Task: estimate the TASK result for the (11-20) surface of Pb4SnS5 (R-3m) (8.3 Å film).
Answer: calculated electronic band gap 1.87 eV
Experimentally, bulk Pb0.8Sn0.2S (alloy, Pnma) has a band gap of 1.22 eV (295 K, diffuse reflectance).